First-principles data

r2SCAN+U+rVV10 run on W3Mo2Cl15 [R-3] finished: formation energy per atom = -1.17 eV per atom
r2SCAN+U run on Ba2Cr(BO3)2 [C2/m] finished: ρ_calc = 4.86 g/cc, energy above the convex hull of competing phases = 0 meV/atom
HSE06 run on orthorhombic HoAlO3 (remark: 4f levels left out) finished: calculated minimum direct band gap = 7.69 eV
r²SCAN run on B2 LuAu finished: volume per atom = 21.5 Å3/atom [measured: volume 21.35 Å³/atom (diffraction)]
PBE run on PbFCl-type BiOBr finished: ρ_calc = 6.87 g/cc, crystal binding energy relative to isolated atoms = 3.47 eV per atom [measured: density 8.08 g/cm³ (288 K)]
PBEsol, at 300 K with vibrations run on LaPO4 [P6_222] finished: finite-temperature volume V at 300 K (DFT-PBEsol, vibrations included) = 16.17 Å3/atom [measured: LaPO4 (P21/c): volume 12.74 Å³/atom (diffraction)]
r2SCAN+rVV10 run on Na2LuBiS4 [R-3m] finished: volume per atom = 22.3 Å3/atom
r2SCAN+U+rVV10 run on NbVF6 [R-3] finished: formation energy per atom = -3.16 eV per atom
r2SCAN+rVV10 run on La3CBr5 [C2/c] finished: modulus of elasticity in shear = 20 GPa, modulus of elasticity = 51 GPa
r²SCAN run on LiSrAlF6 [P-31c] finished: volume per atom = 12.7 Å3/atom
r2SCAN+U run on Fe3O5 [Cmcm] finished: formation energy per atom = -1.51 eV per atom
HSE06 run on RbTaO3 [R-3] finished: calculated E_gap = 6.01 eV
HSE06 run on K3CuO2 [P4_2/mnm] finished: calculated E_gap = 3.28 eV
r2SCAN+U run on CaYV2O6 [P2_1] finished: ρ_calc = 4.93 g/cc, energy above the convex hull of competing phases = -7 meV/atom
PBE0 run on AlBO2F2 [Pnma] finished: volume per atom = 8.7 Å3/atom
r2SCAN+D4 run on Hg9O8F2 [P-1], spin-unpolarized finished: volume per atom = 17.2 Å3/atom
PBE run on defect chalcopyrite HgIn2Se4 finished: calculated E_gap = 0.63 eV [measured: band gap 1.58 eV (experimental column of Table 2)]
r²SCAN run on CuZnGa4S8 [P1] finished: volume per atom = 20.8 Å3/atom
PBEsol run on ThFeH3 [Cmcm] finished: formation energy per atom = -0.41 eV per atom
r2SCAN+rVV10 run on CoMnSe2 [Pc] finished: net magnetic moment μ = 0.00 Bohr magnetons per atom
PBE run on CdTeO3 [Pnma] finished: formation energy per atom = -1.06 eV per atom [measured: CdTeO3 (phase not stated): formation enthalpy -645.6 kJ/mol (crystalline)]
HSE06 run on FeOF [P31m] finished: calculated minimum direct band gap = 3.92 eV, ρ_calc = 4.62 g/cc [measured: FeOF (rutile, P42/mnm): density 4.53 g/cm³ (directly observed density)]
r²SCAN run on PtCu2Au2 [I4/mmm] finished: modulus of elasticity in shear = 41 GPa, modulus of elasticity = 114 GPa
r²SCAN run on TlAg3O3 [P6_3/m] finished: net magnetic moment μ = 0.00 Bohr magnetons per atom